BaGeF in R-3m by vdW-DF-cx -> average DOS within approximately ±0.2 eV of the Fermi level 0.112 states/eV per atom
AgMn2GaTe4 in I-42m by HISS -> lowest optical-branch frequency at the BZ center (negative for an imaginary mode) 41.07 cm⁻¹
CaAu2AgZn2 in #164 by GGA-PBEsol -> average DOS within approximately ±0.2 eV of the Fermi level 0.333 states/eV per atom
PdSe2 in Pa-3, at 4 GPa by SG4 -> cell volume per atom 18.5 Å^3/atom [lab value: PdSe2 (Pbca) at ambient pressure: volume = 21.20 Å³/atom (diffraction)]
CaAuCuSi2 in I-4m2 by MACE-MPA-0 (machine-learned potential) -> Voigt–Reuss–Hill shear modulus 40.47 GPa, Young's modulus (Voigt–Reuss–Hill average) 105.9 GPa, elastic tensor component C11 148.5 GPa, elastic tensor component C12 33.55 GPa, elastic tensor component C13 78.07 GPa, elastic tensor component C33 175.4 GPa
Cs2CaCdBr6 in Fm-3m by mBEEF -> calculated smallest valence-to-conduction band gap at the same k-point 3.585 eV
Ba2Zn2SiAl in #187 by r²SCAN -> mass density 4.482 g/cm³, mean nearest-neighbour (NN) spacing 2.864 angstrom, a 4.399 angstrom, unit cell dimension c 10.18 angstrom, average of the 3 shortest interatomic distances from the Al site 2.540 angstrom
Co2ZnSn in #139 by TM -> magnetic moment 0.21 μB per atom
LiTaOsGe in #216 by WC -> lowest optical-branch frequency at the BZ center (negative for an imaginary mode) 171.6 cm⁻¹
Na2NiSnTe4 in #82 by r²SCAN -> cell volume per atom 31.1 Å^3/atom
Y4PSb3 in #65 by PET-OMat-S (machine-learned potential) -> cell volume per atom 28.0 Å^3/atom
InB4P4Sb in #82, on the lattice of GaB4P4Sb by r²SCAN -> mean nearest-neighbour (NN) spacing 2.038 angstrom, average of the 4 shortest interatomic distances from the In site 2.421 angstrom
TaNb5 in #12 by HLE17 -> average DOS within approximately ±0.2 eV of the Fermi level 1.635 states/eV per atom
Ag3Co in #139 by GGA-PBEsol (remark: not the ground state) -> magnetic moment 0.41 μB per atom
Pt5Ge in P-1 by HSE12s -> calculated band gap Eg 0.00 eV
spinel MgIn2O4 in Fd-3m by LAK (remark: doubtful: it includes the strain energy of another functional's geometry) -> heat of formation -2.26 eV atom⁻¹
SrCaB4C4 in #97 by GGA-PBEsol -> conduction-band effective mass 0.67 mₑ
La4O in #221, -0.8% biaxial strain in the (110) plane by r²SCAN -> average DOS within approximately ±0.2 eV of the Fermi level 1.063 states/eV per atom, E_strained − E_unstrained 1.203 meV per atom, ⟨σ∥⟩ (tension positive) -0.828 GPa
Li2GeO3 in P212121 by HSE -> calculated band gap Eg 5.35 eV [lab value: Li2GeO3 (phase not stated): optical gap = 6.0 eV (approximate value, photoluminescence)]
Zr2VB4 in #71 by r²SCAN (remark: without LO-TO splitting) -> highest optical phonon frequency at Γ 877 cm⁻¹
MoRh in Cmmm by TM -> heat of formation -0.18 eV atom⁻¹
SrCaCl2Br2 in P-1 by r²SCAN -> cell volume per atom 30.6 Å^3/atom
SrMgTiPt2 in #119 by r²SCAN (remark: without LO-TO splitting) -> highest optical phonon frequency at Γ 314 cm⁻¹
NaLiZrF6 in #149 by PET-MAD-S 1.6 (machine-learned potential) -> Voigt–Reuss–Hill shear modulus 28.72 GPa, Young's modulus (Voigt–Reuss–Hill average) 73.21 GPa, Γ-point frequency of the computational cell's topmost phonon branch 571.6 cm⁻¹, E_mix (ref. Na2ZrF6 and Li2ZrF6, both P-31m) 13.43 meV per atom, Poisson's ratio (Voigt–Reuss–Hill average) 0.275, longitudinal sound speed in the polycrystalline material 5.129 km/s